First-principles data

Q: What does SevenNet-l3i5 (machine-learned potential) give for CaCd2ZnO4 (space group P3m1) (remark: without LO-TO splitting)?
A: The highest phonon wavenumber at q = 0 (without LO–TO splitting) is 501 cm^-1.

Task: estimate the DFT-PBE result for LaLi2In (space group Fm-3m) (at 2 GPa).
Answer: lowest zone-centre optic mode frequency (negative when imaginary) 109.8 cm^-1

Task: estimate the DFT-PBEsol result for CdS (space group P3m1) (ε_biax = -3% in the (0001) plane).
Answer: hole effective mass mh* harmonically averaged over directions 0.297 m0, energy difference ΔE with respect to the unstrained lattice 14.88 meV per atom and average in-plane stress (tensile positive) -3.024 GPa
In experiments on unstrained CdS (phase not stated), the hole mass is 0.81 m_e (1.7 K, cyclotron resonance).

Task: estimate the PET-MAD-S 1.6+D3(BJ) (machine-learned potential) result for AlBN2 (space group P-6m2) (under 4 GPa).
Answer: atomic volume 11.3 Å^3/atom

Task: estimate the DFT-PBEsol result for Pt2AgCu5 (space group Cmmm).
Answer: D(E) averaged from about 0.2 eV below to about 0.2 eV above EF 0.378 states/eV per atom

Q: What does DFT-r2SCAN give for rocksalt InN?
A: The atomic volume is 12.7 Å^3/atom.
Measurements on InN (P63mc) find a volume of 15.39 Å³/atom (diffraction).

Task: estimate the DFT-PBEsol result for HfGeSi2O8 (space group Imm2).
Answer: electron effective mass m* 0.37 m0

Task: estimate the vdW-DF2 result for Li2AgAl (space group Fm-3m).
Answer: elastic modulus C44 44.14 GPa and Poisson's ratio from the Hill-averaged bulk and shear moduli 0.308

Task: estimate the DFT-PBEsol result for TiAg3 (space group Pm-3m).
Answer: formation energy from the elements 0.21 eV atom⁻¹

Task: estimate the rSCAN result for cubic Laves phase CaAl2 (remark: doubtful: it includes the strain energy of another functional's geometry).
Answer: formation energy from the elements -0.38 eV atom⁻¹
As measured, it has a formation enthalpy of -100 kJ/mol.

Q: What does DFT (LDA) give for Ga4InP4As (space group R3m)?
A: The electron effective mass m* is 0.11 m0.

Q: What does GFN1-xTB (tight binding) give for In2PAs (space group P3m1)?
A: The atomic volume is 27.3 Å^3/atom.

Task: estimate the DFT-PBEsol result for GaAlAsSb (space group Pmm2) (-1.5% uniaxial strain along [100]).
Answer: energy difference ΔE with respect to the unstrained lattice 1.741 meV per atom and axial stress under uniaxial loading (tensile positive) -1.432 GPa

Task: estimate the DFT-PBE result for NiCuAl6 (space group P-6m2).
Answer: D(E) averaged from about 0.2 eV below to about 0.2 eV above EF 0.501 states/eV per atom

Q: What does GFN1-xTB (tight binding) give for AlB5N6 (space group R32) (ε_biax = -2% in the (0001) plane)?
A: The hole effective mass mh* harmonically averaged over directions is 1.159 m0, the energy difference ΔE with respect to the unstrained lattice is 24.12 meV per atom and the average in-plane stress (tensile positive) is -19.59 GPa.

Q: What does PET-OMat-S (machine-learned potential) give for Mg6AuPd (space group P4/mmm)?
A: The lowest zone-centre optic mode frequency (negative when imaginary) is 57.13 cm^-1.

Q: What does DFT-PBE give for CdZn5O6 (space group Pmm2)?
A: The electron effective mass m* is 0.08 m0.

Q: What does PET-OMAD-S (machine-learned potential) give for In4GaAlAs6 (space group P3m1)?
A: The bulk modulus B is 56 GPa.

Q: What does DFT-PBEsol give for an ultrathin sheet of WSeTe (biaxial strain ε∥ = +1.2%)?
A: The energy difference ΔE with respect to the unstrained lattice is 3.705 meV per atom and the average in-plane stress (tensile positive) is 1.482 N/m.

Q: What does PET-OMAD-S (machine-learned potential) give for Sr2Hg4TlIn (space group R-3m)?
A: The formation energy from the elements is -0.44 eV atom⁻¹.

Task: estimate the DFT-r2SCAN result for Al2AsSb (space group P-4m2) (+2% biaxial strain in the (001) plane).
Answer: energy difference ΔE with respect to the unstrained lattice 6.367 meV per atom and average in-plane stress (tensile positive) 1.923 GPa

Q: What does DFT-r2SCAN give for HfWO5 (space group Pmm2) (ε_biax = +1% in the (001) plane)?
A: The maximum first-shell O–neighbour separation r_max is 2.147 Å and the out-of-plane strain ε⊥ for the (001) orientation is -0.337 %.

Q: What does PBE+D3(BJ) give for rock-salt SnAs (space group Fm-3m)?
A: The atomic volume is 23.4 Å^3/atom.

Task: estimate the DFT-r2SCAN result for BN (space group P-6m2) (+1.5% biaxial strain in the (0001) plane) (remark: doubtful).
Answer: hole effective mass mh* harmonically averaged over directions 0.976 m0